{"compound": "Ho-211 (CuHo2BaO5)", "method": "DFT-PBE", "remark": "in its own antiferromagnetic order; 4f moments left out", "magnetic moment [Bohr magnetons per atom]": 0.00}
{"compound": "Sr2Co2O5", "space_group": "Ima2", "method": "BEEF-vdW", "magnetic moment [Bohr magnetons per atom]": 0.10}
{"compound": "Sn3Ce", "space_group": "#221", "method": "r2SCAN+D4", "remark": "in its own antiferromagnetic order", "magnetic moment [Bohr magnetons per atom]": 0.00}
{"compound": "pyrite-type MnSe2", "space_group": "#205", "experimental value": "MnSe2 (P-3m1): saturation moment per atom 1.3 μB (monolayer, film, approximate, MBE-grown on GaSe-seeded GaAs)", "method": "PBE+D3", "remark": "D3 may have made this false; in its own antiferromagnetic order", "magnetic moment [Bohr magnetons per atom]": 0.00}
{"compound": "hcp Y", "method": "rev-vdW-DF2", "magnetic moment [Bohr magnetons per atom]": 0.00}
{"compound": "Cu3Mg(OH)6Cl2", "space_group": "P-3m1", "method": "PBE0", "magnetic moment [Bohr magnetons per atom]": 0.17}
{"compound": "Co3S4", "space_group": "Fd-3m", "method": "AM05", "magnetic moment [Bohr magnetons per atom]": 0.00}
{"compound": "A15 V3Ge", "method": "revTPSS", "magnetic moment [Bohr magnetons per atom]": 0.00}
{"compound": "Ni3Ta", "space_group": "#11", "method": "vdW-DF3-opt2", "magnetic moment [Bohr magnetons per atom]": 0.00}
{"compound": "thiospinel V2CuS4", "method": "revPBE", "remark": "in its own antiferromagnetic order", "magnetic moment [Bohr magnetons per atom]": 0.00}
{"compound": "OsCa3LiO6", "space_group": "#167", "method": "DFT (LDA)", "remark": "in its own antiferromagnetic order", "magnetic moment [Bohr magnetons per atom]": 0.00}
{"compound": "2-MnP4", "space_group": "P-1", "method": "B3LYP", "magnetic moment [Bohr magnetons per atom]": 0.00}
{"compound": "LuCo3", "space_group": "R-3m", "method": "rev-vdW-DF2", "magnetic moment [Bohr magnetons per atom]": 0.90}
{"compound": "L12 Rh3Ta", "method": "BEEF-vdW", "magnetic moment [Bohr magnetons per atom]": 0.00}
{"compound": "Cr2N", "space_group": "P-31m", "method": "BEEF-vdW", "remark": "in its own antiferromagnetic order", "magnetic moment [Bohr magnetons per atom]": 0.00}
{"compound": "Gd2Ba3P4S16", "space_group": "#60", "method": "vdW-DF-cx", "remark": "in its own antiferromagnetic order", "magnetic moment [Bohr magnetons per atom]": 0.00}
{"compound": "HoMnO3", "space_group": "P63cm", "method": "BEEF-vdW", "remark": "4f moments left out", "magnetic moment [Bohr magnetons per atom]": 0.27}
{"compound": "CeB6", "space_group": "#221", "method": "DFT (LDA)", "magnetic moment [Bohr magnetons per atom]": 0.07}
{"compound": "Cr5B3", "space_group": "#140", "method": "B3LYP", "magnetic moment [Bohr magnetons per atom]": 0.37}
{"compound": "h-MnLuO3", "space_group": "#185", "method": "rev-vdW-DF2", "remark": "in its own antiferromagnetic order", "magnetic moment [Bohr magnetons per atom]": 0.00}
{"compound": "yttrium iron garnet (Fe5Y3O12)", "experimental value": "saturation moment per atom 0.248 μB (garnet, 0 K)", "method": "revPBE+D3", "magnetic moment [Bohr magnetons per atom]": 0.25}
{"compound": "Mn3Al2Si3O12", "space_group": "Ia-3d", "method": "LAK", "remark": "in its own antiferromagnetic order", "magnetic moment [Bohr magnetons per atom]": 0.00}
{"compound": "BiMn2O5", "space_group": "Pbam", "method": "rVV10", "remark": "in its own antiferromagnetic order", "magnetic moment [Bohr magnetons per atom]": 0.00}
{"compound": "Cu2CeSi2", "space_group": "#139", "method": "rev-vdW-DF2", "remark": "in its own antiferromagnetic order", "magnetic moment [Bohr magnetons per atom]": 0.00}
{"compound": "zinc-blende MnS", "method": "PBE+U", "remark": "in its own antiferromagnetic order", "magnetic moment [Bohr magnetons per atom]": 0.00}
{"compound": "B2 IrLu", "method": "OFR2", "magnetic moment [Bohr magnetons per atom]": 0.00}
{"compound": "Magnéli phase V4O7", "method": "PBE+D3", "magnetic moment [Bohr magnetons per atom]": 0.55}
{"compound": "L12 PtFe3", "experimental value": "saturation moment per atom 2.15 μB", "method": "PBE+D3", "magnetic moment [Bohr magnetons per atom]": 2.06}
{"compound": "VCl3", "space_group": "#148", "method": "revPBE+D3", "magnetic moment [Bohr magnetons per atom]": 0.50}
{"compound": "MgNi3C", "space_group": "Pm-3m", "method": "revPBE+D3", "magnetic moment [Bohr magnetons per atom]": 0.00}
{"compound": "Al2Fe3Si4", "space_group": "#63", "method": "DFT-r2SCAN", "magnetic moment [Bohr magnetons per atom]": 0.00}
{"compound": "Ti2Na2As2O", "space_group": "#139", "method": "HSE06+D3", "remark": "in its own antiferromagnetic order", "magnetic moment [Bohr magnetons per atom]": 0.00}